{"formula": "LaAgAsF", "sg": "P4/nmm", "xc": "hybrid DFT (HSE06)", "formation energy [eV/atom]": -2.08}
{"formula": "AsS", "sg": "#15", "xc": "DFT (LDA)", "directionally averaged hole effective mass (harmonic mean) [m_e]": 0.529}
{"formula": "HfPd₈", "sg": "#139", "xc": "DFT (r2SCAN)", "formation energy [eV/atom]": -0.46}
{"formula": "AlAu₆La₂", "sg": "#164", "case": "+1.6% strain applied along the [0001] axis", "xc": "hybrid DFT (HSE06)", "calculated E_gap [eV]": 0.00}
{"formula": "Al₂Ca", "sg": "#166", "xc": "PET-MAD-S 1.6 (machine-learned potential)", "remark": "doubtful: it relaxed to a cell whose proportions differ from the given one's by over 8%", "lowest zone-centre optic mode frequency (negative when imaginary) [cm-1]": 145.0}
{"formula": "Ge₃O₈Pb", "sg": "#12", "xc": "SCAN", "directionally averaged hole effective mass (harmonic mean) [m_e]": 1.449}
{"formula": "AsNb₂Ni", "sg": "#11", "xc": "DFT (r2SCAN)", "atomic volume [A^3/atom]": 15.4}
{"formula": "HfO₆TaZr", "sg": "#107", "xc": "optB88-vdW", "N(E) within ~0.2 eV of E_F [states/eV per atom]": 0.548}
{"formula": "Co₂Ti₅", "sg": "#15", "case": "at 5 GPa", "xc": "hybrid DFT (HSE06)", "calculated E_gap [eV]": 0.00}
{"formula": "delta-AuSn", "sg": "#194", "xc": "DFT (LDA)", "atomic volume [A^3/atom]": 22.2, "expt.": "volume 22.35 Å³/atom (diffraction)"}
{"formula": "C₄HfSiTa₂", "sg": "#156", "xc": "PET-MAD-S 1.6 (machine-learned potential)", "Hill-averaged shear modulus G_H [GPa]": 86.79, "E_Hill [GPa]": 226.5, "elastic constant C11 [GPa]": 316.5, "elastic constant C12 [GPa]": 117.7, "elastic constant C13 [GPa]": 149.2, "elastic constant C33 [GPa]": 279.0}
{"formula": "BiMn₂Sb₃", "sg": "#42", "xc": "DFT (r2SCAN)", "atomic volume [A^3/atom]": 22.7}
{"formula": "RuTa₃", "sg": "#123", "case": "+1.5% (001) biaxial strain", "xc": "DFT (LDA)", "calculated E_gap [eV]": 0.00}
{"formula": "Al₂BInP₄", "sg": "#8", "xc": "DFT (r2SCAN)", "crystal density [g/cm³]": 3.258, "mean nearest-neighbour (NN) spacing [Å]": 2.208, "a-axis lattice constant [Å]": 14.12, "b [Å]": 3.766, "c lattice constant [Å]": 6.552, "conventional unit cell angle β [°]": 117.4}
{"formula": "Br₆MgSr₂", "sg": "#12", "xc": "r2SCAN+D3(BJ)", "calculated min. direct gap [eV]": 4.068}
{"formula": "C₆H₂Ga₂Cl₂O₄", "sg": "#2", "xc": "HSE06+D3", "calculated min. direct gap [eV]": 2.538}
{"formula": "AuLi₃Zn", "sg": "#15", "xc": "DFT (r2SCAN)", "calculated E_gap [eV]": 0.00}
{"formula": "Rb2K2Zn2SiGe", "sg": "Cm", "case": "Cm order with 67% unlike pairs", "xc": "PET-MAD-S 1.6 (machine-learned potential)", "formation energy [eV/atom]": -0.15}
{"formula": "Pt2Cu7", "sg": "Immm", "xc": "HSEsol", "N(E) within ~0.2 eV of E_F [states/eV per atom]": 0.314}
{"formula": "Rh₅Ta₃", "sg": "#65", "case": "+2.4% (010) biaxial strain", "xc": "DFT (r2SCAN)", "atomic volume [A^3/atom]": 15.6}
{"formula": "HgB2C8N8", "sg": "P-3m1", "xc": "B3PW91", "calculated E_gap [eV]": 6.72}
{"formula": "double perovskite AgAuCl₆Cs₂", "sg": "#139", "case": "uniaxial ε_[001] = +2.4%, ε_⊥ = 0", "xc": "DFT-PBEsol", "remark": "doubtful", "average electronic part of the relative permittivity": 8.989, "polarization-averaged long-wavelength refractive index": 2.998}
{"formula": "CrCuTe₂", "sg": "#8", "xc": "hybrid DFT (HSE06)", "remark": "not the ground state", "calculated E_gap [eV]": 0.00}
{"formula": "S₂Si", "sg": "#182", "xc": "BLYP", "atomic volume [A^3/atom]": 30.8, "expt.": "S2Si (I-42d): volume 21.34 Å³/atom (diffraction)"}
{"formula": "BaCd₃Mg₂", "sg": "#123", "xc": "hybrid DFT (HSE06)", "remark": "without LO-TO splitting", "highest-frequency Γ mode without LO–TO splitting [cm-1]": 183}
{"formula": "La₅Sb₆Y", "sg": "#12", "xc": "hybrid DFT (HSE06)", "remark": "doubtful: it includes the strain energy of another functional's geometry", "formation energy [eV/atom]": -1.50}
{"formula": "Al₈Cu", "sg": "#139", "xc": "DFT (r2SCAN)", "a-axis lattice constant [Å]": 8.387, "c lattice constant [Å]": 3.932, "crystal density [g/cm³]": 3.356, "mean nearest-neighbour (NN) spacing [Å]": 2.745}
{"formula": "BaFeHfLaO₆", "sg": "#82", "xc": "hybrid DFT (HSE06)", "remark": "not the ground state", "calculated E_gap [eV]": 3.30}
{"formula": "Hf₃S₅Te", "sg": "#157", "xc": "r2SCAN+D3(BJ)", "average electron effective mass [m_e]": 0.59}
{"formula": "CoRuNi2Cu8", "sg": "I4/mmm", "xc": "DFT (r2SCAN)", "formation energy [eV/atom]": 0.09}
{"formula": "Ta3Co7MoAl", "sg": "P3m1", "xc": "HSEsol", "N(E) within ~0.4 eV of E_F [states/eV per atom]": 0.493, "spin polarization near the Fermi level [%]": 7.54, "highest spin moment of any atom [μB]": 2.196}
{"formula": "AgGa₂Pt₃", "sg": "#123", "xc": "GAM", "remark": "doubtful: it relaxed to a cell whose proportions differ from the given one's by over 8%", "atomic volume [A^3/atom]": 15.8}